1. Au₂GeLu₂Sn (space group No. 156), 1 + 1 superlattice: rev-vdW-DF2 atomic volume 21.4 Å3/atom
2. HfS₄Se₄Sn₂Zr (space group No. 156), 1 + 1 superlattice: rev-vdW-DF2 atomic volume 24.5 Å3/atom
3. YSc2N3 (space group P-3m1): PET-OMAD-S (machine-learned potential) atomic volume 12.2 Å3/atom
4. B₂InN₄Sc (space group No. 156), 2 + 2 superlattice: GGA-PBEsol atomic volume 10.2 Å3/atom
5. AgCo₂Zn (space group No. 12): LDA atomic volume 12.2 Å3/atom
6. Ag₂BiLi₄Sb (space group No. 129), 2 + 2 superlattice: GGA-PBE (remark: doubtful: the cells may differ in a second way, such as a distortion that only some of them made, so their differences needn't come from the stated change) atomic volume 18.7 Å3/atom
7. anti-Ruddlesden–Popper As₂Ca₄O: r²SCAN atomic volume 22.8 Å3/atom
8. PbSSeSn (space group No. 123): LDA atomic volume 25.2 Å3/atom
9. BInP₂ (space group No. 115): MS2 atomic volume 17.7 Å3/atom
10. CaFeO2 (space group P4/mmm): PET-OMat-S (machine-learned potential) atomic volume 12.8 Å3/atom [measured: volume 12.69 Å³/atom (diffraction)]
11. Pd2CoNiGe2Si2 (space group Pm), 1 + 1 superlattice: GGA-PBEsol atomic volume 13.8 Å3/atom
12. TaNbMo2S8 (space group Pm), 1 + 1 superlattice: rVV10 atomic volume 19.1 Å3/atom
13. BiPSc₂ (space group No. 166): PET-OMat-S (machine-learned potential) atomic volume 22.6 Å3/atom
14. Mg2SSe (space group R3m): SevenNet-0 (machine-learned potential) atomic volume 25.0 Å3/atom
15. LiNaNb₂O₆ (space group No. 146), 1 + 1 superlattice: vdW-DF-C09 atomic volume 11.4 Å3/atom
16. HfN₄NbTaTi (space group No. 3), 2 + 2 superlattice: GGA-PBEsol atomic volume 10.4 Å3/atom
17. Cd₂PtZn (space group No. 25): r²SCAN atomic volume 17.3 Å3/atom
18. GeNiTi half-Heusler: LDA atomic volume 14.2 Å3/atom
19. CGePb₂ (space group No. 186): LDA atomic volume 24.4 Å3/atom
20. InOSeY (space group No. 25): MACE-MPA-0 (machine-learned potential) atomic volume 29.2 Å3/atom
21. CrV (space group No. 221), 1 + 1 superlattice: GGA-PBEsol atomic volume 11.9 Å3/atom
22. Cl₂Li₂N₂NbTa (space group No. 187), 3 + 3 superlattice: PET-MAD-S 1.6 (machine-learned potential) atomic volume 13.2 Å3/atom
23. Ag2InGaSe4 (space group I-4), 1 + 1 superlattice: r2SCAN+D3(BJ) atomic volume 26.0 Å3/atom
24. AlGaIn₂Sb₄ (space group No. 115): PET-MAD-S 1.6 (machine-learned potential) atomic volume 32.0 Å3/atom
25. HfPd₂Sn₂Zr (space group No. 115), 2 + 2 superlattice: GGA-PBEsol atomic volume 20.8 Å3/atom
26. Mo₂Re₂S₂Se₅Te (space group No. 156), 2 + 2 superlattice: PBE+D3(BJ) atomic volume 19.3 Å3/atom
27. AlPtSr (space group No. 187): PET-OMat-S (machine-learned potential) atomic volume 25.1 Å3/atom
28. GeHfSiTi (space group No. 6): GGA-PBE atomic volume 16.7 Å3/atom
29. gallium antimonide-I: revPBE atomic volume 30.6 Å3/atom
30. AlGaLa₂O₆ (space group No. 123), 1 + 1 superlattice: MACE-MPA-0 (machine-learned potential) atomic volume 11.5 Å3/atom
31. Mo₂NbTaW₂ (space group No. 38), 1 + 1 superlattice: LDA atomic volume 15.9 Å3/atom
32. Be₈CdCu₂Mg (space group No. 115), 2 + 2 superlattice: GGA-PBE atomic volume 10.4 Å3/atom